| compound | symmetry | system | experimental value | theory | result |
|---|---|---|---|---|---|
| Ta<sub>3</sub>LaO<sub>9</sub> | Pnma | - | Ta3LaO9 (perovskite): band gap = 3.87 eV | r²SCAN | calculated band-gap energy 3.30 eV |
| Li2HfWO6 | Pc | - | - | r²SCAN | total magnetic moment per atom 0.00 μB/atom |
| Cu<sub>8</sub>GeS<sub>6</sub> | Pmn2<sub>1</sub> | - | density = 5.28 g/cm³ (theoretical density from X-ray cell) | r²SCAN | volumetric mass density 5.43 g/cm^3; formation energy ΔE<sub>cp</sub> relative to the most competing phases 71 meV/atom; cohesive energy 3.76 eV per atom |
| WMgYNaO<sub>6</sub>(010) surface | Pc | - | - | r²SCAN | ionization energy 6.64 eV |
| Nb<sub>3</sub>LaO<sub>9</sub> | P2<sub>1</sub>/m | no spin | - | r²SCAN | heat of formation -3.12 eV per atom |
| Cr<sub>3</sub>AlMn<sub>2</sub>S<sub>8</sub> | R-3m | - | - | r²SCAN | total magnetic moment per atom 0.00 μB/atom |
| rhombohedral cuprous ferrite | - | - | formation enthalpy = -512.9 kJ/mol (298 K, Kubaschewski's thermochemical tables) | r2SCAN+U+rVV10 | heat of formation -1.27 eV per atom |
| SrRhBi2 | P4/nmm | (102) surface | - | r2SCAN+rVV10 | surface energy σ 0.68 J/m2 |
| Mo<sub>2</sub>NbB<sub>4</sub> | Immm | - | - | r²SCAN | equilibrium crystal shape (ECS) elongation 1.06; equilibrium crystal shape (ECS) flatness 1.07; dominant facet family's share of the equilibrium crystal shape (ECS) area 64 %; ⟨γ⟩_Wulff 2.47 J/m2; 5 nm particle formation energy -0.418 eV per atom; equilibrium crystal shape (ECS) sphericity Ψ 0.90 |
| KBa3LaIn4Bi5 | Pc | - | - | r2SCAN+rVV10 | average vacancy-set energy 0.49 eV |
| BaZnO2 | P3121 | - | - | r2SCAN+rVV10 | calculated direct band gap 2.84 eV |
| Nd<sub>2</sub>BaS<sub>4</sub> | Pnma | - | - | r²SCAN | cell volume per atom 27.7 Å3/atom |
| IrAsSe | P2<sub>1</sub>3 | - | - | r²SCAN | shear modulus 111 GPa; tensile modulus 272 GPa |
| Mo<sub>3</sub>Ca<sub>2</sub>O<sub>8</sub> | P-1 | - | - | r2SCAN+U+rVV10 | total magnetic moment per atom 0.15 μB/atom |
| TiSc<sub>2</sub>Ba<sub>3</sub>O<sub>8</sub> | C2/m | no spin | - | r²SCAN | volumetric mass density 5.45 g/cm^3; cohesive energy 6.36 eV per atom |
| TaMnAl | Imma | - | - | r²SCAN | heat of formation -0.31 eV per atom |